{"compound": "gadolinium manganite (GdMnO3)", "space_group": "No. 62", "method": "LDA", "formation enthalpy [eV per atom]": -2.9}
{"compound": "spinel zinc gallate", "space_group": "No. 227", "method": "BLYP", "formation enthalpy [eV per atom]": -1.8}
{"compound": "magnetite (ferroferric oxide)", "space_group": "No. 227", "method": "LDA", "remark": "the same as without the splitting, since it is a metal in LDA", "NAC-corrected ω_max at Γ [1/cm]": 641}
{"compound": "gamma-cuprous bromide", "method": "HSE06+D3", "clamped-ion dielectric permittivity ε(∞)": 4.30, "expt.": "electronic permittivity = 4.06"}
{"compound": "CaTa4O11", "space_group": "P6322", "method": "optB88-vdW", "volume per atom [Å³ per atom]": 13, "expt.": "volume = 12.84 Å³/atom (diffraction)"}
{"compound": "BaAl4Se7", "space_group": "No. 7", "method": "r2SCAN0", "volume per atom [Å³ per atom]": 27, "expt.": "volume = 25.32 Å³/atom (93 K, diffraction)"}
{"compound": "B1 hafnium monocarbide", "method": "PBE+D3", "formation enthalpy [eV per atom]": -1.0, "expt.": "formation enthalpy = -209.6 kJ/mol"}
{"compound": "half-Heusler TiNiSb", "method": "HSE06", "unit cell dimension a [angstrom]": 5.930, "expt.": "a = 5.872 Å (diffraction)"}
{"compound": "lithium metagermanate (Li2GeO3)", "space_group": "No. 36", "method": "r²SCAN", "clamped-ion dielectric permittivity ε(∞)": 2.86}
{"compound": "phosphoric acid (H3PO4)", "space_group": "No. 14", "method": "BLYP", "remark": "it relaxed far from the starting structure", "formation enthalpy [eV per atom]": -1.5, "expt.": "formation enthalpy = -1279 kJ/mol, or -1.657 eV/atom (monoclinic)"}
{"compound": "M'-yttrium tantalate", "space_group": "No. 13", "method": "B3LYP", "unit cell dimension a [angstrom]": 5.141, "b-axis lattice constant [angstrom]": 5.596, "unit-cell parameter c [angstrom]": 5.326, "interaxial angle β [°]": 95.90, "expt.": "a = 5.108 Å (powder XRD, on the paper's own axes)"}
{"compound": "LiCrGe2O6", "space_group": "No. 14", "method": "r²SCAN", "crystal cohesive energy [eV per atom]": 5.01}